Task: estimate the MACE-MPA-0 (machine-learned potential) result for tetragonal MgZn₄S₅ [I4̄m2] (remark: without LO-TO splitting).
Answer: ω_max(Γ) 372 1/cm

Q: What does MACE-MPA-0 (machine-learned potential) give for Ti2TaWN4 [P3m1] (remark: without LO-TO splitting)?
A: The ω_max(Γ) is 521 1/cm.

Q: What does SevenNet-l3i5 (machine-learned potential) give for PbCaZrRuO6 [F-43m] (remark: without LO-TO splitting)?
A: The ω_max(Γ) is 842 1/cm.

Task: estimate the DFT (LDA) result for tetragonal TiO₂ [P4₂/mnm] (using the GeO₂ cell parameters) (remark: without LO-TO splitting).
Answer: ω_max(Γ) 940 1/cm
In the lab, unstrained TiO2 (rutile, P42/mnm) shows a highest zone-centre phonon of 826 cm⁻¹ (Raman-active B2g mode).

Task: estimate the SevenNet-0 (machine-learned potential) result for rhombohedral Pb₂Au₃Sb₃O₈ [R32] (remark: without LO-TO splitting).
Answer: ω_max(Γ) 362 1/cm

Task: estimate the DFT-PBE result for orthorhombic In₂AlAsSb₂ [Imm2] (remark: without LO-TO splitting).
Answer: ω_max(Γ) 303 1/cm

Q: What does DFT-PBE give for ScAlO₃ perovskite ((001) plane strained biaxially by +2.4%, remaining dimensions unchanged) (remark: without LO-TO splitting)?
A: The ω_max(Γ) is 647 1/cm.

Q: What does SevenNet-0 (machine-learned potential) give for GaInAsSb [R3m] (+4.5% uniaxial strain along [0001], other dimensions held) (remark: without LO-TO splitting)?
A: The ω_max(Γ) is 182 1/cm.

Task: estimate the DFT-PBE result for cubic NaLiSe [F4̄3m] ((001) in-plane biaxial strain of -2.25%) (remark: without LO-TO splitting).
Answer: ω_max(Γ) 255 1/cm

Q: What does PET-OMat-S (machine-learned potential) give for rhombohedral YSc₄N₅ [R3̄m] (remark: without LO-TO splitting)?
A: The ω_max(Γ) is 617 1/cm.

Q: What does SevenNet-0 (machine-learned potential) give for orthorhombic AuAg₂I₃ [Cmcm] (remark: doubtful: it relaxed to a cell whose proportions differ from the given one's by over 8%; without LO-TO splitting)?
A: The ω_max(Γ) is 131 1/cm.

Task: estimate the PET-OMat-S (machine-learned potential) result for tetragonal PbGeC₂ [P4̄m2] (+1% strain applied along the [110] axis) (remark: without LO-TO splitting).
Answer: ω_max(Γ) 614 1/cm

Task: estimate the MACE-MPA-0 (machine-learned potential) result for cuprite (Cu₂O) ((110) in-plane biaxial strain of -1.2%) (remark: without LO-TO splitting).
Answer: ω_max(Γ) 602 1/cm
In experiments on unstrained Cu2O (cuprite, Pn-3m), the highest zone-centre phonon is 605 cm⁻¹ (single crystal, infrared reflectance with Kramers-Kronig transformation).

Q: What does PET-OMAD-S (machine-learned potential) give for cubic In₂LiGe [F4̄3m] (remark: without LO-TO splitting)?
A: The ω_max(Γ) is 193 1/cm.

Task: estimate the DFT-PBE result for trigonal Al₃SbAs₂ [P3m1] (remark: without LO-TO splitting).
Answer: ω_max(Γ) 358 1/cm

Task: estimate the PET-MAD-S 1.6 (machine-learned potential) result for a nanosheet of Zr₂As₂ClBr (remark: without LO-TO splitting).
Answer: ω_max(Γ) 273 1/cm